First-principles data

DFT-r2SCAN gives Sr₃Mo₂O₅I₂ [I4/mmm, No. 139] a volume of 20 Å³/atom.
DFT-r2SCAN gives Mg2HfTiO6 [R3] a volume of 11 Å³/atom.
DFT-r2SCAN gives LiTaRu₂ [Fm3̄m, No. 225] a volume of 14 Å³/atom.
DFT-r2SCAN predicts that GdAuAl₃ [I4mm, No. 107] has a volume of 20 Å³/atom.
HSE06+D3 gives BiO2 [C2/c] a volume of 14 Å³/atom. In the lab, it shows a volume of 13.98 Å³/atom (diffraction).
DFT-r2SCAN gives TaV₃Fe₂B₄ [Amm2, No. 38] a volume of 10 Å³/atom.
DFT-r2SCAN predicts that PbMnO₃ [Pm3̄m, No. 221] has a volume of 11 Å³/atom.
DFT-r2SCAN gives K₂PtAs₂ [Cmcm, No. 63] a volume of 30 Å³/atom.
DFT-r2SCAN gives KCr₃SiO₈ [Cm, No. 8] a volume of 10 Å³/atom.
r2SCAN+rVV10 predicts that LaH(CN2) [P21/m] has a volume of 13 Å³/atom.
r2SCAN+rVV10 gives BiAlBr₆ [P1̄, No. 2] a volume of 33 Å³/atom. Experimentally, it has a volume of 33.22 Å³/atom (diffraction).
DFT-r2SCAN gives Ni₅RhIn₃Sn₃ [Pmm2, No. 25] a volume of 17 Å³/atom.
DFT-r2SCAN gives Th2Pt2In [Immm] a volume of 24 Å³/atom.
r2SCAN+rVV10 gives CaGe3Br8 [R-3m] a volume of 30 Å³/atom.
r2SCAN+rVV10 predicts that Li₂HgSc₂Te₅ [R3m, No. 160] has a volume of 27 Å³/atom.
DFT-PBE predicts that CaAgAs [Pnma] has a volume of 22 Å³/atom. In experiments on CaAgAs (P-62m), the volume is 21.32 Å³/atom (diffraction).